| formula | symmetry | case | expt. | functional | remark | maximum zone-center phonon frequency (no LO-TO splitting) [1/cm] |
|---|---|---|---|---|---|---|
| CsPbGaCl6 | P312 | - | - | DFT-r2SCAN | without LO-TO splitting | 273 |
| TiLa$_2$MgO$_6$ | C2/m | - | TiLa2MgO6 (P21/c): highest zone-centre phonon 722.2 cm⁻¹ (powder, Raman) | DFT-PBEsol | without LO-TO splitting | 715 |
| GaSc$_2$P | R$\bar{3}$m | - | - | DFT-PBEsol | without LO-TO splitting | 343 |
| TiSiC$_2$ | P3m1 | at p = 3 GPa | - | DFT-PBEsol | without LO-TO splitting | 731 |
| WC-type ruthenium monoboride | - | under biaxial strain of +3.6% in the (11$\bar{2}$0) plane, other dimensions fixed | - | DFT-r2SCAN | without LO-TO splitting | 477 |
| Ni$_2$PtCo | P4/mmm | - | - | DFT-PBEsol | without LO-TO splitting | 253 |
| AlInCu$_2$Se$_4$ | I$\bar{4}$ | (001) plane strained biaxially by +0.75% | - | DFT-PBEsol | without LO-TO splitting | 336 |
| AuGeAs$_2$ | C2/m | at p = 5 GPa | - | DFT-PBEsol | without LO-TO splitting | 223 |